Formula	Space group	Method	Volume per atom [Å³ per atom]	lab value
PdNiSi2	P21/m	PBE	14	-
Ga	R-3m	PBEsol	22	Ga (Cmcm): volume 18.63 Å³/atom (220 K, diffraction)
NiAl3	R-3m	PBEsol	14	-
ordered SnSe0.5Te0.5	R-3m	PET-OMAD-S (machine-learned potential)	29	-
Al5InP4As2	Cm	PBE	23	-
GaBSbP	I212121	PBE	19	-
Hf2NbMo3N6	P-62m	PBEsol	11	-
ordered Al0.625Ga0.375N	Cm	PET-MAD-S 1.6+D3(BJ) (machine-learned potential)	11	-